First-principles data

formula, symmetry, case, method, V/N [A^3/atom], experiment
TiWN₂, P3m1, -, PET-OMat-S (machine-learned potential), 12, -
corundum-type gallium(III) oxide, -, -, DFT-r2SCAN, 10, "Ga2O3 (C2/m): volume = 10.44 Å³/atom (273 K, diffraction)"
Sb₃InO₄Se₂, Amm2, under 16 GPa pressure, DFT-PBE, 15, -
Mg₃S₂Se, P-3m1, -, PET-MAD-S 1.6 (machine-learned potential), 19, -
Ru₃PtNi₃Ge₄, P3m1, ε_biax = -0.75% in the (0001) plane, DFT-PBEsol, 14, -
GdRe₄P₁₂, Im-3, -, PBE+U, 16, -
NiTi, R-3m, -, MEAM (force field), 14, NiTi (P21/m): volume = 13.73 Å³/atom (diffraction)
Cu₆AlSn, Pmm2, -, SevenNet-0 (machine-learned potential), 13, -
Cu2AuCl3, P-3m1, -, DFT-PBEsol, 17, -
Fe4GeSi3, R3, -, PET-OMat-S (machine-learned potential), 11, -
Ni₄AgZn₅, P4/mmm, "ε_[110] = -1.5%, uniaxial", PET-OMat-S (machine-learned potential), 13, -
ordered In₀.₅Ga₀.₅N, P3m1, -, PET-MAD-S 1.6 (machine-learned potential), 13, -
Pb₂NbSnO₆, I4/m, -, MACE-MPA-0 (machine-learned potential), 14, -
LuAl₂BO₆, R32, -, MACE-MPA-0 (machine-learned potential), 10, -
tin carbide (SnC), P6₃mc, under 16 GPa pressure, DFT-PBEsol, 14, -
ordered HgS₀.₅Se₀.₅, P3m1, ε_biax = +2% in the (0001) plane, SevenNet-0 (machine-learned potential), 30, -
CsRbSbTlCl6, F-43m, -, PET-MAD-S 1.6 (machine-learned potential), 36, -
ordered Sn₀.₅Ge₀.₂₅Si₀.₂₅, P-4m2, under 4.5 GPa pressure, DFT (LDA), 25, -
AlTaO4, P-4m2, -, r²SCAN+D3(BJ), 10, AlTaO4 (C2/m): volume = 11.73 Å³/atom (diffraction)
Y₅Ni₂Bi, I4/mcm, -, DFT-PBE, 25, -
Mg₂AsI, P3m1, -, PW91, 28, -
MgLaLuO₄, I4mm, -, SevenNet-0 (machine-learned potential), 13, -
In₂NBr, R3m, under 4 GPa pressure, DFT-PBEsol, 21, -
Fe₁₃Mn₃, P4/mmm, -, MEAM (force field), 12, -